{"compound": "K3Au3Sb2", "space_group": "R-3m", "system": "ε_[0001] = -1.5%, uniaxial", "method": "PBE", "theoretical smallest direct gap [eV]": 1.048}
{"compound": "GeTiO3", "space_group": "R-3", "system": "-2% (0001) biaxial strain", "method": "PBEsol", "theoretical smallest direct gap [eV]": 1.532}
{"compound": "NaCl-type LiI", "system": "at 2 gigapascals", "method": "PBEsol", "theoretical smallest direct gap [eV]": 4.698, "experimental value": "LiI (Fm-3m) at ambient pressure: band gap 5.9 eV"}
{"compound": "HfTi3O8", "space_group": "I-42m", "method": "HSE06", "theoretical smallest direct gap [eV]": 4.068}
{"compound": "CdZnSSe", "space_group": "P3m1", "system": "-1.5% (11-20) biaxial strain", "method": "HSE06@PBE", "theoretical smallest direct gap [eV]": 1.700, "experimental value": "Cd0.5Zn0.5S0.5Se0.5 (wurtzite, P63mc): band gap 2.45 eV (film, 300 K, optical transmission)"}
{"compound": "Cu2Se", "space_group": "Pn-3m", "system": "at 1.5 GPa", "method": "HSE06", "theoretical smallest direct gap [eV]": 2.903, "experimental value": "Cu2Se (fluorite, Fm-3m) at ambient pressure: band gap 1.2 eV (300 K, direct, uncertain)"}
{"compound": "rutile MgF2", "space_group": "P42/mnm", "system": "on the lattice of CoF2", "method": "r2SCAN", "theoretical smallest direct gap [eV]": 7.560, "experimental value": "unstrained MgF2 (P42/mnm): band gap 12.4 eV (reflectance)"}
{"compound": "3R-WS2", "method": "PBE0@PBE", "theoretical smallest direct gap [eV]": 3.089, "experimental value": "smallest direct gap 2.06 eV (3R, 77 K, A exciton transition energy, exciton binding not added)"}
{"compound": "Ge3Si3N8", "space_group": "Pm", "system": "ε_[001] = -1%, uniaxial", "method": "LDA", "theoretical smallest direct gap [eV]": 3.387}
{"compound": "wurtzite AlSb", "space_group": "P63mc", "system": "+2.25% biaxial strain in the (0001) plane", "method": "GW (G0W0 from PBE)", "theoretical smallest direct gap [eV]": 1.250, "experimental value": "unstrained AlSb (F-43m): smallest direct gap 2.22 eV (300 K)"}
{"compound": "Al8P7As", "space_group": "Cm", "method": "PBE", "theoretical smallest direct gap [eV]": 0.662}
{"compound": "HfZrO4", "space_group": "I4_1/a", "method": "HSE06@PBE", "theoretical smallest direct gap [eV]": 6.324}
{"compound": "thortveitite-type In2Ge2O7", "space_group": "C2/m", "system": "-1.5% biaxial strain in the (001) plane", "method": "HSE06@PBE", "theoretical smallest direct gap [eV]": 3.874, "experimental value": "unstrained In2Ge2O7 (C2/m): band gap 4.43 eV"}
{"compound": "WMoO6", "space_group": "P4cc", "system": "(100) in-plane biaxial strain of -1.5%, no out-of-plane cell relaxation", "method": "RPBE", "theoretical smallest direct gap [eV]": 0.869}
{"compound": "KMgBi", "space_group": "P4/nmm", "method": "GW (G0W0 from PBE)", "theoretical smallest direct gap [eV]": 0.742, "experimental value": "band gap 0.02 eV (single crystal, 5.2 K, scanning tunnelling spectroscopy)"}
{"compound": "Mg2NCl", "space_group": "R-3m", "method": "PBEsol", "theoretical smallest direct gap [eV]": 2.361}